RaSn12Te13 in #148, start: r²SCAN by GW (G₀W₀@r2SCAN) => calculated band-gap energy 0.69 eV
YGe3(041) surface in #63 by DFT-r2SCAN => γ_surf 0.92 J/m²
AgAuIn2S4 in #121 by r2SCAN+rVV10 => magnetization M 0.00 μB per atom
magnesium orthotellurate in #146 by DFT-r2SCAN => bulk modulus B 151 GPa
Ni26Rh2Pd6Pt43Zn in P3, (0001) surface by DFT-r2SCAN => γ_surf 1.13 J/m²
lithium metavanadate in #14 by r2SCANh => V/N 11.7 Å3/atom
Y2Bi4S9 in #12 by HSE06+D3 => calculated direct band gap 2.32 eV, calculated SOC-corrected band gap 1.53 eV, volumetric mass density 5.85 g/cm3, energy above the convex hull of competing phases 74 meV/atom
SrLa2O4 in Pnma by DFT-r2SCAN => bulk modulus B 86 GPa
Ba12Sr4Ca7BeMo8O48 in #8, temperature: 300 by self-consistent phonons (a learned potential corrected by r2SCAN, on DFT's structure as the potential relaxed it when warm) => SCPH stabilisation temperature with a machine-learned force field corrected to the r2SCAN level 1080 K, degree of anharmonicity σ at 300 K from SCPH with a machine-learned potential corrected to r2SCAN, neglecting zero-point vibrations 0.27
chalcopyrite BeSiAs2(110) surface by DFT-r2SCAN => ionisation energy 5.44 eV
CuIn15WSi7O40 in Pm by r2SCANh => enthalpy of formation -2.16 eV per atom
Mg4MnTaN6 in C2 by DFT-r2SCAN => magnetization M 0.18 μB per atom
Zr3Re5Be in #148 by DFT-r2SCAN => enthalpy of formation -0.40 eV per atom
CuMg2N2(110) surface in #139 by r2SCAN+rVV10 => workfunction 4.63 eV
NiMo2O7 in #2 by r2SCAN+U+rVV10 => magnetization M 0.00 μB per atom
Ni4Ta2O9 in P-3c1, (0001) surface by DFT-r2SCAN => ionisation energy 5.13 eV
TiSi8N12(100) surface in #6 by DFT-r2SCAN => γ_surf 2.13 J/m²
Sr3Cu3Mn2O4S3 in P2 by DFT-r2SCAN => volumetric mass density 5.13 g/cm3, energy above the convex hull of competing phases 71 meV/atom, cohesion energy 4.68 eV per atom, Fermi-level density of states 0.12 per eV per atom
BaY2AlO4N in #140 by an estimate of Ce³⁺'s light (PBEsol ΔSCF and a learned potential's force constants) => Ce(III) luminescence Stokes shift (est.) 0.40 eV, estimated PL linewidth of each Ce(III) doublet component at T = 300 K 264 meV
rhombohedral perovskite mercury titanate in #161 by DFT-r2SCAN => V/N 11.5 Å3/atom
PtTlSb in #216 by r2SCAN+rVV10 => calculated band-gap energy 0.00 eV
Mn8Co13Sb8 in #160 by DFT-r2SCAN => largest local moment 3.63 μ_B, net magnetization 1.11 T, magnitude of the spin polarisation of the Fermi-level density of states 85 %, energetic preference for ferromagnetism over the lowest-lying alternative ordering 35 meV per magnetic atom
HgBeTe2 in #115, hydrogen at an interstitial site (H_i) by r2SCAN+rVV10, against HSE06's band edges => defect donor level below the conduction band edge 0.66 eV, acceptor level above the VBM 0.55 eV, depth of the defect's deepest level from the nearer band edge 0.55 eV, formation energy of interstitial H⁺ with the Fermi level at the valence band maximum 1.40 eV
Hf26Ta4Mo2C19N13 in #123, neutral nitrogen vacancy (VN) by DFT-r2SCAN => M_tot(with vacancy) − M_tot(pristine) 0.00 μ_B
Sc4TaC4 in #12 by DFT-r2SCAN (remark: the magnetic order is undecided) => magnetization M 0.11 μB per atom
GaWO3(OH)3 in P63, (10-10) surface by r2SCAN+rVV10 => γ_surf 0.69 J/m²
cubic perovskite strontium manganite, ion: H, by: interstitial, directions: 1 by a search for hops corrected in HSE06 (with a learned potential, which alone relaxed some or all structures) => hydrogen interstitial migration energy along the most favorable pathway (HSE06) 0.25 eV
Bi16AuZr15O56 in #1 by DFT-r2SCAN (remark: the magnetic order is undecided) => largest local moment 0.24 μ_B, net magnetization 0.01 T
CdSn3O7 in P-1, (-121) surface by DFT-r2SCAN => γ_surf 1.09 J/m²
KHf4Ta2Sb3S18 in #12 by DFT-r2SCAN => magnetization M 0.00 μB per atom
Sr2Pd6Si in R-3m, (20-25) surface by DFT-r2SCAN => γ_surf 1.23 J/m²
Sr29La2O32 in #65, elements: metals by DFT-r2SCAN => formation energy E_f of the most favorable swap defect between two different elements 0.10 eV